Simulation summary

In experiments on unstrained MgS (Fm-3m), the volume is 17.61 Å³/atom (diffraction). According to SevenNet-0+D3(BJ) (machine-learned potential), MgS (space group F-43m) (+1.5% uniaxial strain along [111]) has a mean atomic volume of 22.4 A^3/atom.
According to DFT (PBE), Pb$_{2}$SbVO$_{6}$ (space group Amm2, #38) has a mean atomic volume of 19.4 A^3/atom.
At the DFT (PBE) level, SnSiO4 (space group C2) (+1% uniaxial strain along [100]) shows a mean atomic volume of 19.0 A^3/atom.
According to PET-OMAD-S (machine-learned potential), the yttrium indium gallium nitride Y$_{3}$InGa$_{2}$N$_{6}$ (space group P3m1, #156) has a mean atomic volume of 15.3 A^3/atom.
At the DFT (PBEsol) level, Zn$_{2}$Cd$_{5}$SSe$_{6}$ (space group R3m, #160) (under biaxial strain of +3% in the (10-10) plane) shows a mean atomic volume of 26.7 A^3/atom.
According to rSCAN, the rubidium tantalum niobium oxide Rb$_{2}$TaNbO$_{6}$ (space group Fm-3m, #225) has a mean atomic volume of 13.3 A^3/atom.
Measurements on unstrained InP (F-43m) find a volume of 25.03 Å³/atom (diffraction). At the Vashishta (force field) level, WZ InP (+2% uniaxial deformation along [0001]) shows a mean atomic volume of 26.0 A^3/atom.
According to PET-OMAD-S+D3(BJ) (machine-learned potential), Al$_{3}$Ga$_{2}$P$_{2}$As$_{3}$ (space group Imm2, #44) (under biaxial strain of -3% in the (100) plane) has a mean atomic volume of 20.4 A^3/atom.
Experimentally, Pd2Si (P-62m) has a volume of 13.94 Å³/atom (diffraction). According to DFT (PBEsol), hexagonal Pd$_{2}$Si has a mean atomic volume of 13.9 A^3/atom.
At the r2SCAN meta-GGA level, the magnesium cadmium mercury selenide MgCd$_{2}$HgSe$_{4}$ (space group Cm, #8) shows a mean atomic volume of 28.4 A^3/atom.
At the DFT (PBE) level, the Au-Ag-Zn compound AuAgZn$_{6}$ (space group R-3m, #166) (at 5 gigapascals) shows a mean atomic volume of 14.8 A^3/atom.
At the MACE-MPA-0+D3(BJ) (machine-learned potential) level, ScAlN2 (space group C2/m) (+1.6% biaxial strain in the (010) plane) shows a mean atomic volume of 10.1 A^3/atom.